Calculated properties

r²SCAN gives triclinic C20H36NiS8 [P-1] an Eg (r2SCAN, no SOC) of 0.53 eV.

r²SCAN gives orthorhombic CuZnAuO4 [Imma] an Eg (r2SCAN, no SOC) of 0.27 eV.

r²SCAN gives trigonal RbK3Cr2O8 [P-3m1] an Eg (r2SCAN, no SOC) of 3.36 eV.

r²SCAN gives C14H12CaN2O10 [P-1] an Eg (r2SCAN, no SOC) of 2.70 eV.

r²SCAN gives monoclinic LiSn2IBr4 [C2/m] an Eg (r2SCAN, no SOC) of 2.62 eV.

r²SCAN predicts that monoclinic K2BaCeSe4 [P2/m] has an Eg (r2SCAN, no SOC) of 0.81 eV.

r²SCAN predicts that Y2ZnS4 [Fd-3m] has an Eg (r2SCAN, no SOC) of 1.09 eV.

r²SCAN predicts that orthorhombic Fr2Ag2ZrSe4 [C222] has an Eg (r2SCAN, no SOC) of 2.22 eV.

r²SCAN predicts that C11H10F2O2 [P-1] has an Eg (r2SCAN, no SOC) of 2.61 eV.

r²SCAN predicts that orthorhombic FeB2 [Pnma] has an Eg (r2SCAN, no SOC) of 0.54 eV.

r²SCAN gives triclinic C21H15NS2 [P-1] an Eg (r2SCAN, no SOC) of 2.11 eV.

r²SCAN gives trigonal BaZn2As2 [P-3m1] an Eg (r2SCAN, no SOC) of 0.54 eV. Experiment gives BaZn2As2 (tetragonal ThCr2Si2-type (beta), I4/mmm) a band gap of 0.23 eV (ceramic, four-probe dc conductivity).

r²SCAN gives monoclinic KH2PO4 [P21/c] an Eg (r2SCAN, no SOC) of 6.19 eV. As measured, KH2PO4 (tetragonal paraelectric, I-42d) has a band gap of 7.6 eV.

r²SCAN predicts that C3H11N11O3 [P-1] has an Eg (r2SCAN, no SOC) of 3.38 eV.

r²SCAN gives rhombohedral AgBrCl2 [R-3m] an Eg (r2SCAN, no SOC) of 0.76 eV.

r²SCAN gives monoclinic InIrSe3 [C2/m] an Eg (r2SCAN, no SOC) of 0.62 eV.